First-principles data

According to GGA-PBE, Ag2Zn (space group I4/mmm) has a lattice constant a of 2.970 Å and a lattice constant c of 11.39 Å.

According to HSE06@PBE, Al5GaAs6 (space group Pmm2) has a calculated widest gap near the Fermi level of 2.079 eV and a calculated gap between filled and empty levels of 2.079 eV.

At the GGA-PBEsol level, the neutral N_C defect in Ta4CN (space group P-3m1) (24-atom supercell, referenced to the pure elements) shows a defect formation energy of -0.9 eV.

At the GGA-PBEsol level, Ba2FeNbO6 (space group P4/mmm) shows a density of states within about 0.4 eV of the Fermi level of 0.225 states/eV per atom, a spin polarisation near the Fermi level of -37.57 % and a largest spin moment on one atom of 3.317 μB.

At the GGA-PBEsol level, a (0001)-oriented film of silica (ca. 7 Å thick) shows a lattice constant a of 4.948 Å, a lattice constant b of 8.570 Å, a mean distance to the nearest neighbour of 1.589 Å and a height between the outermost atoms of 6.425 Å.

According to B3LYP, SnGe2N4 (space group P2_1/m) (remark: doubtful: it includes the strain energy of another functional's geometry) has an energy of mixing from Sn3N4 and Ge3N4 in the P63/m structure of 37.42 meV/atom.

At the EAM (force field) level, L12 AuCu3 (space group Pm-3m) shows a volume of 13 Å³/atom. Experimentally, it has a volume of 13.08 Å³/atom (diffraction).

According to GGA-PBEsol, substitutional vanadium on the titanium site in cubic strontium titanate (on 1 of 8 sublattice sites) has a lattice constant a of 3.886 Å, a mean distance from the doped site to its 6 nearest neighbours of 1.908 Å and a change in volume per atom of -0.736 %.

At the GGA-PBE level, the Sn_Ga defect (next to 1 As and 3 Sb) in CuPt-ordered GaAs0.5Sb0.5 (space group R3m) (on 1 of 14 sublattice sites) shows a density of states within about 0.4 eV of the Fermi level of 0.119 states/eV per atom.

At the GGA-PBEsol level, cadmium tin arsenide (11-20) (space group R-3m) (t_film = 8.0 Å) shows a density of states within about 0.2 eV of the Fermi level of 0.456 states/eV per atom.

According to GGA-PBEsol, the (100) surface of PbCd2S3 (space group Imm2) (4.2 Å film) has an electron affinity of 3.2 eV.

At the HSE06@PBE level, ordered MoS0.5Se1.5 (space group P-3m1) shows a calculated widest gap near the Fermi level of 0.935 eV and a calculated gap between filled and empty levels of 0.935 eV.

At the PBE+D4 level, Bi substituting for Te (next to 2 Cd and 2 Hg) in CdHgSTe (space group P2) (1 in 6) (remark: doubtful) shows a net spin moment of the cell of 0.172 μB and a largest spin moment on one atom of 0.066 μB.

According to HSE, a sheet of beta-GaSe (space group P63/mmc) (3 layers) has a calculated smallest direct gap of 2.140 eV. As measured, bulk GaSe (P63/mmc) has a smallest direct gap of 1.97 eV (powder, diffuse reflectance).

According to RPBE, zinc telluride (space group F-43m) has a longitudinal speed of sound in a polycrystal of 3.822 km/s, a transverse speed of sound in a polycrystal of 2.086 km/s and an elastic Debye temperature of 218.9 K. When it is measured, the longitudinal speed of sound is 3.8 km/s (298 K) and the Debye temperature is 223 K.

At the GGA-PBE level, the (0 0 1) facet of rutile (titanium dioxide) (t_film = 8.8 Å) (remark: doubtful: it includes the strain energy of another functional's geometry) shows a surface energy of 1.0 J/m2. Measurements on TiO2 (rutile, P42/mnm) find a mean surface energy of 2.2 J/m² (calorimetry).

At the GGA-PBEsol level, pyrite platinum diphosphide (0 0 1) (t_film = 5.7 Å) shows an ionization energy of 5.4 eV.

According to GGA-PBE, a (110)-oriented film of gallium arsenide (≈8 Å thick, As → Sb substitution at the outermost As sites) has a calculated smallest direct gap of 0.795 eV.

At the GGA-PBE level, Ni2Cu3 (space group C2/m) shows an energy of formation of 0.0 eV/atom.

At the SevenNet-0+D3(BJ) (machine-learned potential) level, the neutral Nb_Li defect in ilmenite-type lithium niobate (space group R-3) (40-atom supercell, referenced to the pure elements) shows a defect formation energy of 1.9 eV.

At the PET-OMat-S (machine-learned potential) level, NbScLi3NaN4 (space group Pm) shows an energy of formation of -0.9 eV/atom.

At the PW91 level, Si3As4 (space group P-43m) shows a calculated widest gap near the Fermi level of 0.272 eV and a calculated gap between filled and empty levels of 0.272 eV.

At the r²SCAN+rVV10 level, the neutral Vac_Si defect (site 8 of 9) in ordered Ge0.1Si0.9 (space group R3m) (30-atom host supercell, Ge-rich regime) (remark: doubtful: it includes the strain energy of another functional's geometry) shows a defect formation energy of 3.3 eV.

According to GGA-PBE, the neutral O_i defect in ordered Mg3Sb0.5As1.5 (space group Cm) (30-atom supercell, referenced to the pure elements) has a defect formation energy of -3.2 eV.